DFT results

PBE run on alpha-SnO (P4/nmm) finished: E_form = -1.26 eV per atom [measured: formation enthalpy = -285.8 kJ/mol (298 K)]
r2SCAN run on U3ON2 (C2/m, no. 12) finished: E_form = -1.89 eV per atom
r2SCAN run on SrY2ThO6 (P3m1, no. 156) finished: E_form = -3.65 eV per atom
r2SCAN run on NaPrCr2O6 (Cmmm, no. 65) finished: E_form = -2.52 eV per atom
r2SCAN run on ScCoSn (I4_1md, no. 109), no spin finished: E_form = -0.22 eV per atom
r2SCAN+U+rVV10 run on NaCoRuCl6 (P312, no. 149) finished: E_form = -1.13 eV per atom
r2SCAN+rVV10 run on LuYCl6 (R3, no. 146) finished: E_form = -2.65 eV per atom
r2SCAN run on TiV2C3 (P-3m1, no. 164) finished: E_form = -0.69 eV per atom
r2SCAN+U run on iron oxychloride (FeOCl) (Cm, no. 8) finished: E_form = -1.39 eV per atom [measured: FeOCl (Pmmn): formation enthalpy = -411 kJ/mol (powder, 298.15 K, HCl solution calorimetry)]
PBE run on Nb4B3C (Cmcm) finished: E_form = -0.73 eV per atom
PBE run on Cs2NaEuBr6 (Fm-3m, no. 225) finished: E_form = -1.73 eV per atom
r2SCAN run on BaCu2Sb2 (I4/mmm) finished: E_form = -0.51 eV per atom
r2SCAN+rVV10 run on zinc sulfide (ZnS) (R-3m, no. 166) finished: E_form = -0.81 eV per atom [measured: ZnS (cubic, F-43m): formation enthalpy = -205.2 kJ/mol (298 K)]
r2SCAN+U run on CrTi2O5 (Cc, no. 9) finished: E_form = -2.97 eV per atom
PBE run on LaNi3Al5 (P4mm, no. 99) finished: E_form = -0.57 eV per atom
r2SCAN run on In2CrS4 (I4_1/amd, no. 141) finished: E_form = -0.74 eV per atom